formula  space group  system  experiment  method  remark  result
cubic Laves phase uranium dialuminide  -  -  a = 7.811 Å (fcc)  GGA-PBEsol  -  a 7.614 Å
Zr2Zn3  Cmcm  (001) surface, 4.2 Å film  -  LDA  -  work function Φ 3.31 eV
AlB2-type TiB2  P6/mmm  -  -  SCAN  -  N(E) within ~0.4 eV of E_F 0.138 states/eV per atom
Nb6MoCr(100) surface  I4/mmm  6.8 Å thick layer  -  r²SCAN  doubtful: the cells may be in different spin or electronic states, so their differences needn't come from the stated change  work function Φ 4.51 eV
FeAlF6  R-3  Fe(Al)[0] center, 32-site supercell  -  r2SCAN+rVV10  -  theoretical maximum bandgap in the neighbourhood of the Fermi energy 1.789 eV; theoretical E_gap (HOMO-LUMO) 1.789 eV
NbW3Mo2(001) surface  Imma  9.0 Å thick layer  -  r²SCAN  -  N(E) within ~0.2 eV of E_F 0.635 states/eV per atom
orthorhombic perovskite calcium ruthenium trioxide(001) surface  -  5.3 Å thick layer  bulk CaRuO3 (Pnma): band gap = 0 eV (a metal, no gap)  HSE  doubtful  theoretical band gap 0.76 eV
Y2Ni3MnGe4  C222  -  -  r2SCAN+rVV10  not the ground state  N(E) within ~0.4 eV of E_F 0.454 states/eV per atom; spin polarisation near the Fermi level -1.21 %; maximum local spin moment 3.704 μ_B
Hf2Pt3Se5Te5  P1  -  -  r2SCAN+D3(BJ)  -  N(E) within ~0.4 eV of E_F 0.284 states/eV per atom
MgTl2SnS4  I-42m  Ge(Sn) center, 1/4 substitution  -  WC  doubtful: it includes the strain energy of another functional's geometry  substitution energy E_sub 0.06 eV
Pt8Ni(100) surface  I4/mmm  4.1 Å thick layer  -  GGA-PBEsol  -  work function Φ 5.30 eV
ordered W0.5Mo0.5Ge(11-20) surface  P-6m2  9.5 Å thick layer  -  GGA-PBEsol  -  work function Φ 4.42 eV